Simulation summary

Compound; Symmetry; Case; Theory; Remark; Result; measured
BaSrHf2O6; Imm2; -; PBEsol; doubtful; hole effective mass m_h* harmonically averaged over directions 2.304 m_0; -
Se₂Sn; -; ultrathin sheet; PET-OMat-S (machine-learned potential); -; softest optical mode frequency at q = 0 (negative if unstable) 103.8 1/cm; -
GeO₂; Cc; +1.5% (001) biaxial strain; PBE; -; "unit cell dimension a 5.276 Å; b-axis lattice constant 9.168 Å; length of lattice vector c 8.586 Å; D_calc 3.347 g cm⁻³; ⟨d_NN⟩ 1.762 Å; shortest Ge–neighbor distance in the first coordination shell 1.757 Å"; unstrained GeO2 (phase not stated): density 4.25 g/cm³
Ge₂O₃; P2₁/c; -; LAK; -; effective mass of electrons 0.94 m_0; -
PW; Fm-3m; -; TPSS; doubtful: it includes the strain energy of another functional's geometry; ΔE relative to the WC-type structure 823.0 meV per atom; -
ordered GaSb₀.₅As₀.₅; P-4m2; +3% (100) biaxial strain; LDA; -; V/N 26.0 Å3/atom; -
Cl₃V; R-3; +1% (0001) biaxial strain; rVV10; not the ground state; "unit cell dimension a 6.075 Å; length of lattice vector c 17.08 Å; D_calc 2.871 g cm⁻³; ⟨d_NN⟩ 2.398 Å; shortest Cl–neighbor distance in the first coordination shell 2.398 Å; maximum first-shell bond length around chlorine 2.401 Å"; "unstrained Cl3V (DO5, R-3): a = 6.02, c = 17.38 Å; unstrained Cl3V (R-3): density 2.82 g/cm³ (293 K, pyknometry)"
cubic Al₃Zr; -; -; PW91; doubtful; average electron speed at the Fermi level 7.027 10⁵ m/s; -
ScY; R-3m; -; r2SCAN; -; "DOS within ~0.2 eV of E_F 1.673 states/eV per atom; average electron speed at the Fermi level 2.752 10⁵ m/s"; -
SiSnGe2O8; P2/m; -; PBEsol; -; ⟨d⟩ from the Si site to its 6 NNs 1.830 Å; -
rock-salt SrSe; Fm-3m; -; PBE+D3(BJ); -; V/N 30.5 Å3/atom; volume 30.23 Å³/atom (diffraction)
ordered Pd₂Ge₀.₅Si₀.₅; C2/m; -; PBE; -; mean radius of the first coordination shell around the palladium site 2.862 Å; -
SnCSi; P3m1; -; PET-MAD-S 1.6 (machine-learned potential); -; "C44 53.38 GPa; VRH Poisson's ratio 0.249; Vickers hardness H_V from an empirical formula 9.821 GPa; aggregate compressional wave velocity V_P 6.187 km/s; speed of sound (shear waves, polycrystal) 3.578 km/s; θ_D^el 457.2 K"; -
La₄Ni₃O₁₀; I4/mmm; -; PBEsol; -; total magnetic moment per atom 0.02 μB/atom; -
Al₂GaInO₆; P-6m2; -; PBEsol; doubtful; hole effective mass m_h* harmonically averaged over directions 1.831 m_0; -
ordered InSe₀.₅S₀.₅; R3m; +2.25% (0001) biaxial strain; PBE+D3(BJ); -; V/N 28.4 Å3/atom; -
Ba₂O₆TaTi; P4/mmm; +2% biaxial strain in (001), no Poisson relaxation; PBE; -; "⟨d_NN⟩ 2.211 Å; shortest Ta–neighbor distance in the first coordination shell 2.010 Å; maximum first-shell bond length around tantalum 2.080 Å"; -
ZnGe4S5; I4/mmm; -; PET-OMat-S (machine-learned potential); -; V/N 20.0 Å3/atom; -
Be₃HgO₄; I-42m; -; PBE+D3(BJ); -; V/N 9.0 Å3/atom; -
Sn8S2Se3Te3; Pmm2; +2% biaxial strain in the (010) plane; HSE06; -; calculated band gap E_g 0.17 eV; -
ordered Si₀.₅Ge₀.₅; P2₁/m; +2% (001) biaxial strain; GFN1-xTB (tight binding); without LO-TO splitting; highest phonon wavenumber at q = 0 (without LO–TO splitting) 402 1/cm; Si0.5Ge0.5 (diamond-type random alloy, Fd-3m): highest zone-centre phonon 490 cm⁻¹ (film, 300 K, Raman scattering)
F₉K₃Li₂V; Amm2; -; PBE+U; -; largest atomic spin magnetic moment 1.650 μ_B; -
CrSb2; Pnnm; -; PBE; not the ground state; "DOS within ~0.2 eV of E_F 0.539 states/eV per atom; spin polarization ratio near the Fermi energy -92.57 %; largest atomic spin magnetic moment 1.897 μ_B"; ordered moment 1.9 μB (orthorhombic marcasite, for Cr, neutron diffraction)
Ru2B3; P63/mmc; -; PBE; -; V/N 9.4 Å3/atom; volume 9.36 Å³/atom (diffraction)